* ZrSSe, two-dimensional structure: GFN1-xTB (tight binding) (remark: without LO-TO splitting) highest phonon wavenumber at q = 0 (without LO–TO splitting) 298 1/cm
* AlBN2 [R3m], under biaxial strain of +2% in the (0001) plane: DFT (LDA) (remark: without LO-TO splitting) highest phonon wavenumber at q = 0 (without LO–TO splitting) 1033 1/cm
* rock-salt TaC [Fm-3m]: DFT-PBEsol (remark: without LO-TO splitting) highest phonon wavenumber at q = 0 (without LO–TO splitting) 561 1/cm
* WP [P-6m2]: PET-MAD-S 1.6 (machine-learned potential) (remark: without LO-TO splitting) highest phonon wavenumber at q = 0 (without LO–TO splitting) 384 1/cm
* CrNiSTe [P3m1]: SevenNet-l3i5 (machine-learned potential) (remark: doubtful: it relaxed to a cell whose proportions differ from the given one's by over 8%; without LO-TO splitting) highest phonon wavenumber at q = 0 (without LO–TO splitting) 247 1/cm
* InBi [Fm-3m]: DFT-PBEsol (remark: without LO-TO splitting) highest phonon wavenumber at q = 0 (without LO–TO splitting) 97 1/cm
* wurtzite CdSe [P63mc]: SevenNet-l3i5 (machine-learned potential) (remark: without LO-TO splitting) highest phonon wavenumber at q = 0 (without LO–TO splitting) 171 1/cm
* InAl2P2As [I-4m2]: PET-OMat-S (machine-learned potential) (remark: without LO-TO splitting) highest phonon wavenumber at q = 0 (without LO–TO splitting) 412 1/cm
* cubic perovskite CsSnBr3: PBE+D3(BJ) (remark: without LO-TO splitting) highest phonon wavenumber at q = 0 (without LO–TO splitting) 52 1/cm
* ZrPb4Ge5 [I-4]: PET-OMat-S (machine-learned potential) (remark: without LO-TO splitting) highest phonon wavenumber at q = 0 (without LO–TO splitting) 219 1/cm
* ZnCu2 [I4/mmm], under biaxial strain of -1% in the (001) plane: PET-MAD-S 1.6 (machine-learned potential) (remark: without LO-TO splitting) highest phonon wavenumber at q = 0 (without LO–TO splitting) 202 1/cm
* HfTiO4 [I-4m2]: SevenNet-0 (machine-learned potential) (remark: without LO-TO splitting) highest phonon wavenumber at q = 0 (without LO–TO splitting) 621 1/cm
* Cd2SSe [P3m1], at 0.5 gigapascals: DFT-PBEsol (remark: without LO-TO splitting) highest phonon wavenumber at q = 0 (without LO–TO splitting) 267 1/cm
* TaNbC2 [P-6m2]: PET-OMAD-S (machine-learned potential) (remark: without LO-TO splitting) highest phonon wavenumber at q = 0 (without LO–TO splitting) 656 1/cm
* As2Sb2SeTe5 [Cm]: PET-OMAD-S (machine-learned potential) (remark: without LO-TO splitting) highest phonon wavenumber at q = 0 (without LO–TO splitting) 179 1/cm
* ZnSiN2 [P3m1], (0001) biaxial strain, ε_∥ = +2.25%, ε_⊥ = 0: DFT-PBE (remark: without LO-TO splitting) highest phonon wavenumber at q = 0 (without LO–TO splitting) 952 1/cm
* Na2TaNbO6 [P4/mmm]: DFT-PBEsol (remark: without LO-TO splitting) highest phonon wavenumber at q = 0 (without LO–TO splitting) 882 1/cm
* PdCu7 [Pmm2]: EAM (force field) (remark: without LO-TO splitting) highest phonon wavenumber at q = 0 (without LO–TO splitting) 255 1/cm
* B2 RuTa [Pm-3m]: DFT-r2SCAN (remark: without LO-TO splitting) highest phonon wavenumber at q = 0 (without LO–TO splitting) 140 1/cm
* rock-salt TiN [Fm-3m], -0.75% biaxial strain in the (001) plane: MEAM (force field) (remark: without LO-TO splitting) highest phonon wavenumber at q = 0 (without LO–TO splitting) 493 1/cm
* NiO [P42/mmc]: SevenNet-0 (machine-learned potential) (remark: without LO-TO splitting) highest phonon wavenumber at q = 0 (without LO–TO splitting) 370 1/cm [experimental value: NiO (R-3m): highest zone-centre phonon = 398.6 cm⁻¹ (295 K, infrared reflectivity)]
* CdHgS2 [P3m1], under biaxial strain of +1.6% in the (10-10) plane: PET-MAD-S 1.6 (machine-learned potential) (remark: without LO-TO splitting) highest phonon wavenumber at q = 0 (without LO–TO splitting) 285 1/cm
* CoCuCr4O8 [F-43m]: MACE-MPA-0 (machine-learned potential) (remark: not the ground state; without LO-TO splitting) highest phonon wavenumber at q = 0 (without LO–TO splitting) 582 1/cm
* MgGeN2 [P3m1], uniaxially strained by +3% along [0001], zero transverse strain: MACE-MPA-0 (machine-learned potential) (remark: without LO-TO splitting) highest phonon wavenumber at q = 0 (without LO–TO splitting) 757 1/cm